At the HSE06 level, stannite-type Cu2ZnGeS4 shows a computed Eg^dir of 1.71 eV and a ρ of 4.32 g/cm³. In the lab, it shows a band gap of 2.25 eV (stannite, 300 K, direct) and a density of 4.354 g/cm³ (stannite, 300 K, X-ray). At the HSE06 level, ordered CuGaSe1.5S0.5 (No. 42) shows a computed Eg^dir of 1.10 eV, a ρ of 5.23 g/cm³ and an energy above the convex hull of competing phases of 17 meV per atom. Experiment gives CuGaSe1.5S0.5 (alloy, I-42d) a band gap of 1.87 eV (experimental value quoted from Samanta). According to HSE06, CaAgP (P63/mmc) has a computed Eg^dir of 0.92 eV. According to HSE06, Na2Li2Cu2Se3 (No. 107) has a computed Eg^dir of 1.90 eV, a ρ of 4.20 g/cm³ and an energy above the convex hull of competing phases of 30 meV per atom. According to HSE06, Tl3HgBr5 (No. 140) has a computed Eg^dir of 2.55 eV. According to HSE06, PbFCl-type CaBrF (No. 129) has a computed Eg^dir of 6.49 eV. According to r2SCAN, K6CdTe4 (P63mc) has a computed Eg^dir of 2.07 eV. Experiment gives K6CdTe4 (P63mc) a band gap of 2.51 eV (powder, optical). At the r2SCAN+rVV10 level, YInGe2Te6 (No. 146) shows a computed Eg^dir of 1.04 eV. At the HSE06 level, (NO2)BrF6 (No. 148) shows a computed Eg^dir of 3.96 eV. At the HSE06 level, Sn2SeBr2 (No. 11) shows a computed Eg^dir of 1.92 eV. At the HSE06+D3 level, Ga2Te5(NH2)2 (No. 1) shows a computed Eg^dir of 1.79 eV, a ρ of 5.14 g/cm³ and an energy above the convex hull of competing phases of 30 meV per atom. At the HSE06 level, aluminate sodalite Cd4Al6O12Te shows a computed Eg^dir of 3.89 eV and a computed SOC-corrected band gap of 3.73 eV.